First-principles data

At the r2SCAN+rVV10 level, the (170) surface of YGe2Si (Cmcm) shows a work function of 4.10 eV.

At the r2SCAN meta-GGA level, Ti4P3S (P-3m1) shows an energy above competing phases of 45 meV/atom and a states at Fermi level of 0.41 per eV per atom.

At the r2SCAN with the coupling to phonons level, ZrSc2C4 (#123) (spin-orbit: if heavy) shows a Sommerfeld coefficient γ in r2SCAN, with any correction for spin-orbit coupling of 7.47 mJ/(mol K²).

According to r2SCAN meta-GGA, the (01-18) surface plane of Cu3H2 (#167) has a work function of 4.51 eV.

At the AMSET without the carriers' screening of phonons (r2SCAN's bands fitted to HSE06's, with spin-orbit coupling) level, Ga2Te5 (#12) (temperature: 600, bands: hse06, carriers: holes, doping: 19) shows a mobility of holes at 600 K by AMSET of 21 cm²/(V s), a mobility of holes at 600 K by AMSET along the second-best axis of 19 cm²/(V s), a share of polar phonons in the pure crystal's scattering of holes at 600 K of 91 %, a rate at which polar phonons scatter holes in the pure crystal at 600 K of 149.7 per ps, a mobility with 10¹⁹ holes per cm³ at 600 K by AMSET of 19 cm²/(V s) and a conductivity with 10¹⁹ holes per cm³ at 600 K by AMSET of 30 S/cm.

At the r2SCAN with spin-orbit coupling level, (NH4)2Pb2BiTe3F3 (R3m) shows a spin splitting at the valence edge in r2SCAN of 107 meV, a spin splitting at the conduction edge in r2SCAN of 397 meV, a linear coefficient of the conduction edge's spin splitting in r2SCAN of 3.09 eV Å, a share of Rashba's pattern in the conduction edge's spins in r2SCAN of 100 % and a share of the conduction edge's spins on one axis in r2SCAN of 50 %.

According to r2SCAN meta-GGA, SnMgAg2Se4 (#82) has a shear modulus of 13 GPa and a Young's modulus of 36 GPa.

At the DFT (PBEsol) level, WTa2Ti2N6 (#12) shows a shear modulus of 176 GPa and a Young's modulus of 444 GPa.

According to r2SCAN+U, CrLi3F6 (#146) has a volume of 9.7 Å³ per atom.

At the HSE06 hybrid DFT level, NiPdO2 (Pmmm) shows a calculated least direct gap of 0.99 eV, a density of 7.41 g/cm³ and an energy above competing phases of 137 meV/atom.

At the r2SCAN meta-GGA level, the (2 1 0) surface plane of Sn2Au2MgLu (#115) shows a surface energy of 1.19 J/m².

At the linear response in r2SCAN level, B5CN4 (Immm) (spin-orbit: if heavy) shows an electron-phonon coupling λ of 0.21.

According to r2SCAN, of the electrons alone, at long wavelengths, SiO2 (Fdd2) has a birefringence of 0.017 and a refractive index of 1.523. When SiO2 (amorphous) is measured, the refractive index is 1.458 (fibre core). When SiO2 (quartz (amethyst), P3121) is measured, the size of the birefringence is 0.009 (single crystal).

At the r2SCAN+rVV10 level, InSiAsSe (#160) shows a bulk modulus of 32 GPa.

According to r2SCAN+D4, LiI (#129) has a net magnetic moment of 0.00 μB per atom.

At the r2SCAN meta-GGA level, Ag2ZnSiO4 (I-4) shows a density of 6.00 g/cm³, an energy above competing phases of 13 meV/atom and a cohesive energy of 4.51 eV/atom.

At the r2SCAN+rVV10 level, Hg4SiSe6 (#21) shows a calculated least direct gap of 0.47 eV.

At the r2SCAN+rVV10 level, CaO2 (#205) shows a net magnetic moment of 0.00 μB per atom.

According to r2SCAN+rVV10, cinnabar-type HgSe (#154) has a bulk modulus of 25 GPa. Experimentally, HgSe (zinc blende, F-43m) has a bulk modulus of 51.6 GPa (high-pressure elastic constant measurement).

According to r2SCAN meta-GGA, the (1 0 5) surface plane of Mn3CuN4 (#139) has a surface energy of 1.19 J/m².

According to r2SCAN meta-GGA, MgTiTaCuAl4 (Pmm2) has a volume of 15.6 Å³ per atom.

At the G0W0@r2SCAN level, GeClF2 (#140) shows a narrowing of the bands at the Fermi level by G0W0 from r2SCAN of 0.00 %, an occupied bandwidth by G0W0 from r2SCAN of 4.33 eV and a quasiparticle weight Z at the Fermi level by G0W0 from r2SCAN of 0.63.

According to r2SCAN+rVV10, Sc2AsTe (#194) has a volume of 22.6 Å³ per atom.

According to r2SCAN+rVV10, BiPtBa (#187) has a volume of 30.7 Å³ per atom.

According to HSE06 hybrid DFT, melilite-type V2CoK2O7 (temperature: 300) has a share of the heat-carrying phonons' scattering that is by four-phonon collisions at 300 K by the Boltzmann equation in HSE06 of 25.0 % and a free path beyond which half of the heat is carried at 300 K by the Boltzmann equation in HSE06 of 8.2 nm.

At the r2SCAN, for the best-conducting or the mean polarisation level, Fe2Al3Si (Fd-3m) shows an energy of the lowest plasmon for the best-conducting or the mean polarisation of 20.16 eV.

According to HSE06 hybrid DFT, NdBO3 (Pnma) (remark: 4f levels left out) has a calculated band gap of 6.38 eV.

At the r2SCAN+rVV10 level, the (112) surface of NaCa2SbO (P4/mmm) shows a surface energy of 0.99 J/m².

At the AMSET without the carriers' screening of phonons (r2SCAN's bands fitted to HSE06's, with spin-orbit coupling) level, ThBa2Te4 (#55) (temperature: 900, bands: hse06, carriers: electrons, doping: 19) shows a Seebeck coefficient with 10¹⁹ electrons per cm³ at 900 K by AMSET of -386 μV/K, a peak power factor with electrons at 900 K by AMSET of 2.6 μW/(cm K²), a peak power factor with electrons at 900 K by AMSET along the best axis of 6.3 μW/(cm K²), a ratio of the best axis's peak power factor with electrons at 900 K by AMSET to the worst axis's at that doping of 11.1 and a peak figure of merit with electrons at 900 K for an assumed lattice of 0.21.

At the r2SCAN meta-GGA level, K3NaSr3Mn12Ga4As14Te2 (P-3m1) shows a largest atomic moment of 4.07 μB, a magnetisation of 0.00 T and a lead of parallel spins over the best other order of -264.2 meV per magnetic atom.

According to r2SCAN+rVV10, the (100) surface of OsTe3 (Pnnm) has a work function of 4.72 eV.

According to r2SCAN+rVV10, ordered In0.5Ga0.5P (#31) has a volume of 22.6 Å³ per atom.